Computed values

According to rVV10, Mn<sub>2</sub>PdAu (space group Fm-3m, #225) (remark: not the ground state) has a bulk modulus K of 123 GPa.

According to MACE-MPA-0+D3(BJ) (machine-learned potential), BaPbZrHfO<sub>6</sub> (space group I-4, #82) has an enthalpy of formation of -3.13 eV per atom.

According to PBE+D3(BJ), NbSSe (space group P63mc) has a mass per unit volume of 5.633 g/cc, a mean nearest-neighbor separation of 2.507 Å, a cell parameter a of 3.360 Å, a c of 12.29 Å and an avg. NN distance at the Nb site (6 neighbors) of 2.531 Å.

At the HSE06 level, ZrTiO4 (space group P-4m2) shows a calculated bandgap of 3.89 eV. When ZrTiO4 (alloy, Pbcn) is measured, the band gap is 3.65 eV (diffuse reflectance at room temperature).

At the PET-OMAD-S (machine-learned potential) level, TaW<sub>3</sub> (space group Pm-3n, #223) (ε<sub>biax</sub> = -2% in the (110) plane) shows an E<sub>strained</sub> − E<sub>unstrained</sub> of 17.83 meV per atom and a mean biaxial stress (tension positive) of -8.996 GPa.

According to PBEsol, CuBSi (space group P6<sub>3</sub>/mmc, #194) (in the unit cell of AuBSi) has a DOS near E<sub>F</sub> (about ±0.2 eV) of 0.170 states/eV per atom.

At the PET-OMAD-S (machine-learned potential) level, CsCl-type LiAg (space group Pm-3m, #221) shows a volume of 15.0 A^3/atom. In the lab, LiAg (Pm-3m) shows a volume of 15.90 Å³/atom (diffraction).

According to PET-OMat-S (machine-learned potential), Cu<sub>2</sub>Cd (space group P6<sub>3</sub>/mmc, #194) (ε_[11-20] = -2%, uniaxial) has a volume of 14.7 A^3/atom.

At the PBEsol level, K<sub>2</sub>RbBiCl<sub>6</sub> (space group Fm-3m, #225) (at p = 4.5 GPa) shows a volume of 31.2 A^3/atom.

According to r2SCAN, Na<sub>3</sub>LiFeO<sub>3</sub> (space group Cc, #9) has a calculated E<sub>g</sub> sampled on the k-grid (possibly larger than the full-zone gap, set to 0 when less than 0.1 eV) of 1.95 eV.

At the PBE level, ordered Si<sub>3.5</sub>Ge<sub>1.5</sub>C<sub>2</sub> (space group Cm, #8) (ε_[001] = +1.5%, uniaxial) shows a d<sub>max</sub> from Si to its first coordination shell of 2.032 Å and an average transverse strain of -0.509 %.

At the r2SCAN level, Mn2BiCl (space group P3m1) (at 6 GPa) shows a net magnetization of 0.00 Bohr magnetons per atom.

At the PBE+D3(BJ) level, ZnMgBr<sub>2</sub>I<sub>2</sub> (space group Pmm2, #25) shows an average electron effective mass of 0.31 m0.

According to r2SCAN, K2FeV2O7 (space group P-421m) has a net magnetization of 0.33 Bohr magnetons per atom.

At the WC level, an atomically thin sheet of TaVNb<sub>2</sub>S<sub>8</sub> (in-plane strain: +2.4%, biaxial) shows a DOS near E<sub>F</sub> (about ±0.2 eV) of 0.558 states/eV per atom, a DOS spin polarization near E<sub>F</sub> of 28.86 % and a largest atomic spin magnetic moment of 1.368 Bohr magnetons.

According to PBE, ordered Al<sub>0.5</sub>Ga<sub>0.5</sub>P (space group R3m, #160) has a bulk modulus K of 80 GPa.

At the PBEsol level, alpha-NiS (space group P63/mmc) (+1.2% biaxial strain in the (0001) plane) shows a lowest zone-centre optic mode frequency (negative when imaginary) of 74.82 cm-1.

According to PBE, HfNiGe (space group F-43m, #216) (ε<sub>biax</sub> = +2% in the (001) plane) has a calculated direct gap E<sub>g</sub>,dir of 1.169 eV.

According to r2SCAN+rVV10, Bi<sub>2</sub>CoAlO<sub>6</sub> (space group Pmm2, #25) (remark: not the ground state) has a largest atomic spin magnetic moment of 2.977 Bohr magnetons.

At the PBEsol level, ScYTi<sub>2</sub>O<sub>6</sub> (space group R32, #155) (at p = 4.5 GPa) shows a net magnetization of 0.18 Bohr magnetons per atom.

According to MACE-MPA-0 (machine-learned potential), LiMgPtSn (space group F-43m, #216) has a polycrystalline P-wave velocity of 3.923 km s⁻¹, a polycrystalline shear wave velocity of 2.017 km s⁻¹ and a θ<sub>D</sub>^el of 261.2 K.

According to HSE06@PBE, HfO2 (space group Pca21) has a calculated bandgap of 6.23 eV. Experimentally, HfO2 (phase not stated) has a band gap of 5.6 eV (approximate, gate dielectric).

According to PBE+U, Co<sub>3</sub>VAlO<sub>6</sub> (space group Cm, #8) has a net magnetization of 0.00 Bohr magnetons per atom.

At the PBE level, CoNiTe2 (space group P-3m1) (at 10 GPa) (remark: without LO-TO splitting) shows an ω<sub>max</sub>(Γ) of 253 cm-1.